Computed values

When RbCdIrBr5Cl (space group P1) is calculated with r²SCAN, the cell volume per atom is 34 Å³/atom.
We ran r²SCAN on CsCuCdTe2 (space group Cmme) and found that its cell volume per atom is 36 Å³/atom.
When BaPdCuGa (space group R3m) (+3% biaxial strain in the (0001) plane) is calculated with AM05, the cell volume per atom is 24 Å³/atom.
When CsZn4BiAs2 (space group P4/mmm) (1.5 GPa) is calculated with HSE, the cell volume per atom is 25 Å³/atom.
When IrRhZnGa (space group F-43m) (-1.5% biaxial strain in the (110) plane) is calculated with HSE, the cell volume per atom is 13 Å³/atom.
When Ga2Al2BAs5 (space group R3m) (under biaxial strain of +0.5% in the (10-10) plane) is calculated with HSE, the cell volume per atom is 21 Å³/atom.
We ran r²SCAN on MnPtO3 (space group R-3) and found that its cell volume per atom is 11 Å³/atom.
When BaPb5Sr2Ta4O18 (space group P-6) is calculated with HSE, the cell volume per atom is 16 Å³/atom.
When ordered W0.5Mo0.5Pt2 (space group P4/mmm) is calculated with HSE, the cell volume per atom is 15 Å³/atom.
We ran r²SCAN on ScSe (space group P6_3mc) and found that its cell volume per atom is 27 Å³/atom. In the lab, ScSe (Fm-3m) shows a volume of 20.09 Å³/atom (diffraction).
We ran SevenNet-0+D3(BJ) (machine-learned potential) on SiSSe (space group C2/m) and found that its cell volume per atom is 25 Å³/atom.
We ran PET-OMat-S (machine-learned potential) on MgSbSe2I (space group C2/m) and found that its cell volume per atom is 29 Å³/atom.
When MoSe3 (space group P2_1/c) is calculated with PET-OMAD-S (machine-learned potential), the cell volume per atom is 22 Å³/atom.
When MgRuPdIn (space group F-43m) (under biaxial strain of -2.4% in the (111) plane) is calculated with r²SCAN-L, the cell volume per atom is 16 Å³/atom.
We ran EAM (force field) on Ti3CuAl2 (space group P2/m) and found that its cell volume per atom is 16 Å³/atom.
We ran HSE12+SOC on NiCuAl2 (space group P3m1) and found that its cell volume per atom is 13 Å³/atom.